DFT results

monoclinic Ge3SSe3Te2 [Cm, no. 8] / MACE-MPA-0 (machine-learned potential) (remark: doubtful: it includes the strain energy of another functional's geometry) / E_form: -0.1 eV/atom
TiMnO4 [P21/c], +2% biaxial strain in the (001) plane / WC / calculated band gap Eg: 0.5 eV
tetragonal InRh2Mn [P4/mmm, no. 123], under biaxial strain of +1% in the (001) plane / SevenNet-0 (machine-learned potential) / lowest optical phonon frequency at Γ (imaginary shown as negative): 113.7 1/cm
monoclinic HfCaK2Se4 [P2/m, no. 10] / PET-MAD-S 1.6 (machine-learned potential) (remark: without LO-TO splitting) / top zone-centre optical mode: 231 1/cm
orthorhombic MoTaO5 [Pmma, no. 51] / r2SCAN / average volume per atom: 12 A^3/atom
tetragonal SnBeLi2Se4 [I-4, no. 82], at 1.5 gigapascals / LDA / effective mass of electrons: 0.28 m_0
tetragonal K4Cd4As2BiSb [I4mm, no. 107], under biaxial strain of -3.6% in the (110) plane / PBEsol / ΔE vs. the undeformed cell: 14.89 meV per atom / average in-plane normal stress (+ tensile, − compressive): -2.361 GPa
monoclinic PdNb2Te4 [C2/m, no. 12] / r2SCAN / E_form: -0.5 eV/atom
hexagonal Xe [P63/mmc, no. 194], at 4.5 gigapascals / PET-OMat-S+D3(BJ) (machine-learned potential) (remark: without LO-TO splitting) / top zone-centre optical mode: 90 1/cm
ZrSnS4 [P-4m2] / HSE06 / calculated minimum direct energy gap: 1.814 eV
cubic PbHgDy [F-43m, no. 216] / PBEsol+SOC / net magnetization: 1.5 μB per atom
tetragonal Au2Pd4PtCu [I4/mmm, no. 139] / PET-OMat-S (machine-learned potential) / average volume per atom: 16 A^3/atom
CrPd2Ni [I-4m2] / r2SCAN (remark: doubtful) / average volume per atom: 14 A^3/atom
cubic Ne [Im-3m, no. 229], +3% (001) biaxial strain, out-of-plane dimension fixed / rVV10 / average in-plane normal stress (+ tensile, − compressive): 0.328 GPa
tetragonal GeO2 [I41/amd, no. 141] / optB88-vdW / mh* (harmonic average over directions): 2.943 m_0
tetragonal FeBiO3, +2.4% [110] uniaxial strain, lateral dimensions fixed / rev-vdW-DF2 / highest spin magnetic moment among all atomic sites: 3.685 μ_B / ΔE vs. the undeformed cell: 4.563 meV per atom / uniaxial stress σ (positive in tension): 4.933 GPa; vs experiment: FeBiO3 (R3c): ordered moment 3.9 μB (for Fe, give or take 0.2, including the spin that spreads onto neighbouring oxygen, at 5 K, by inelastic neutron scattering, on a single crystal)
orthorhombic CoPtFe5Mn [Amm2, no. 38] / MACE-MPA-0 (machine-learned potential) (remark: without LO-TO splitting) / top zone-centre optical mode: 267 1/cm
triclinic C10HgMn2O10 [P-1, no. 2] / RS-DDH / calculated band gap Eg: 5.0 eV
monoclinic Ni3Co4Ag [C2/m, no. 12] / SevenNet-l3i5 (machine-learned potential) / average volume per atom: 12 A^3/atom
tetragonal AlScMg2 [I4/mmm, no. 139] / PET-OMat-S (machine-learned potential) / E_form: -0.2 eV/atom
rhombohedral Pt3O8 [R-3, no. 148], under biaxial strain of +1% in the (0001) plane / LDA / average volume per atom: 10 A^3/atom
triclinic C11H7AuIN [P-1, no. 2], at 8 gigapascals / HSE03 / calculated band gap Eg: 2.4 eV
triclinic C10H8Br2I2N2Pd [P-1, no. 2] / HSE06 / calculated band gap Eg: 2.9 eV
rock-salt ZrC / LDA / average volume per atom: 13 A^3/atom; vs experiment: volume 12.98 Å³/atom (298 K, diffraction)